compound  symmetry  case  theory  remark  result  experiment
Li8HgCd3Cl16  C2/m  -  DFT-HSE06  -  computed Eg (direct) 4.28 eV  -
Bi2TeO6  Cmce  -  DFT-r2SCAN  -  cell volume per atom 13 Å^3/atom  -
PtS6Cl2  P21/c  -  vdW-DF3-opt2  -  mass per unit volume 3.23 g/cm³; signed distance to the hull of all other phases (positive above) 85 meV atom⁻¹  -
H3CO–Si(O)–NH–Si–NH2 dimer under +1% strain  -  -  DFT-PBE  -  steric and strain contribution to the energy 0.45 eV per dimer; ionisation potential 3.53 eV  -
SrPd5  P6/mmm  -  DFT-r2SCAN  -  magnetic moment per atom 0.0 μB per atom  -
InCl3  C2/m  -  r2SCAN+rVV10  -  ΔEf -1.5 eV/atom  formation enthalpy -537 kJ/mol (298 K)
TlAlO2  Ima2  -  DFT-r2SCAN  -  cell volume per atom 15 Å^3/atom  TlAlO2 (R-3m): volume 14.90 Å³/atom (diffraction)
germanium (dopant: gallium, concentration: 10^20.45 atoms/cm³, growth temperature: 450 °C)  -  -  VASP (PBEsol with hybrid band edges)  in holes, at the solubility limit  log10 of the maximum achievable doping in cm⁻³ 20.19  -
ErCu2Si2  I4/mmm  -  DFT-r2SCAN  -  ΔEf -0.6 eV/atom  -
perovskite NaWO3  -  (210) surface plane  DFT-r2SCAN  -  surface energy per unit area 1.4 J/m^2  -
L10 PdCd  -  (110) surface plane  DFT-r2SCAN  -  surface energy per unit area 1.2 J/m^2  -
Re47Sn  P-62m  -  DFT-PBEsol  -  ΔEf 0.0 eV/atom  -